DFT results

When In1 N2 Sc1 (space group P3m1, #156) (-1.5% biaxial strain parallel to (0001)) is calculated with PBEsol, the volume is 14.6 Å³ per atom. We ran LDA on macedonite (lead titanate) (remark: doubtful: it relaxed to a cell whose proportions differ from the given one's by over 8%) and found that its volume is 12.0 Å³ per atom. Experiment gives it a volume of 12.66 Å³/atom (90 K, diffraction). When Ba2BiNbO6 (space group P4/mmm) is calculated with WC, the calculated band gap is 0.00 eV. Measurements on Ba2BiNbO6 (double perovskite, R-3) find a band gap of 2.8 eV (film, 300 K, UV-vis-NIR absorption). We ran PBEsol on As1 In4 P3 (space group R-3m, #166) (-1.6% biaxial strain parallel to (10-10)) and found that its strain normal to the (10-10) plane is 1.517 %. When Co3 Fe1 (space group Pm-3m, #221) is calculated with PET-OMat-S (machine-learned potential) (remark: without LO-TO splitting), the highest zone-center phonon is 284 cm⁻¹. When barium indium tantalate (Ba2InTaO6) (space group P4/mmm, #123) is calculated with PET-OMat-S (machine-learned potential), the elastic constant C44 is 72.22 GPa. When Ga2 Ge1 Mg1 N4 (space group Pmm2, #25) (-2% biaxial strain parallel to (001)) is calculated with HSE06@PBE, the calculated smallest direct gap is 2.434 eV. We ran PBE on Ag2 Br6 Sn1 (space group Fm-3m, #225) and found that its lowest optical phonon at the zone centre (negative if imaginary) is -81.78 cm⁻¹. We ran PET-OMat-S (machine-learned potential) on As2 Sn3 (space group Pn-3m, #224) and found that its volume is 31.6 Å³ per atom. When Al2 As1 P1 (space group P-4m2, #115) (+2.4% biaxial strain parallel to (001)) is calculated with PBE, the volume is 22.7 Å³ per atom. When Hf1 Pt1 Si2 (space group Pmn2_1, #31) is calculated with PBE, the volume is 15.7 Å³ per atom. We ran LDA on a two-dimensional crystal of Hf3 Se5 Te1 and found that its calculated smallest direct gap is 1.177 eV. We ran PBE on C11b molybdenum disilicide (remark: without LO-TO splitting) and found that its highest zone-center phonon is 425 cm⁻¹. In experiments on it, the highest zone-centre phonon is 440 cm⁻¹ (Raman scattering). We ran HSE06 on Mo1 Re1 Te4 (space group P-6m2, #187) (pressurized to 3 GPa) and found that its calculated band gap is 0.00 eV. We ran MACE-MPA-0 (machine-learned potential) on Ag5 Bi1 Cl2 S4 (space group Amm2, #38) and found that its formation energy is -0.21 eV per atom. When rutile SnO2 (space group P42/mnm) (started as rutile) is calculated with r²SCAN, the bulk modulus is 207 GPa. Experimentally, it has a bulk modulus of 212.31 GPa (rutile, 298 K, adiabatic, Hill average from single-crystal constants, ultrasonic pulse). We ran r2SCAN+rVV10 on fergusonite yttrium niobate (space group C2/c, #15) (+2.25% uniaxial strain parallel to [001]) and found that its hole mass (harmonic mean over directions) is 1.728 m_e. We ran PBE on zinc selenate (ZnSeO4) (space group P2/c, #13) and found that its density is 5.443 g/cm³, its mean distance to the nearest neighbour is 1.821 Å, its lattice constant a is 4.685 Å, its lattice constant b is 5.624 Å, its lattice constant c is 4.851 Å and its β of the conventional cell is 96.02 °. We ran MS2 on Cd3 Na2 Te4 (space group P-43m, #215) and found that its electron effective mass is 0.13 electron masses. We ran PBE+D3 on monoclinic copper(II) fluoride (-4.5% uniaxial strain parallel to [001]) (remark: not the ground state; doubtful: so small a gap may close between the k-points) and found that its calculated band gap is 0.05 eV. We ran PBE+D3 on As3 Ga1 In2 (space group I-4m2, #119) (-1.5% biaxial strain parallel to (001)) and found that its energy relative to the unstrained cell is 3.089 meV/atom and its mean in-plane stress, positive in tension is -1.244 GPa. We ran PET-OMat-S (machine-learned potential) on GeSiS4 (space group I-4) (+3% uniaxial strain along [001]) (remark: without LO-TO splitting) and found that its highest zone-center phonon is 503 cm⁻¹. We ran rigid-ion Morse (force field) on Mg2 O3 Zn1 (space group I4/mmm, #139) (+1.5% biaxial strain parallel to (001)) and found that its volume is 9.6 Å³ per atom. When Al1 In3 N4 (space group Pm, #6) (-3% biaxial strain parallel to (001)) is calculated with PBEsol, the volume is 13.6 Å³ per atom.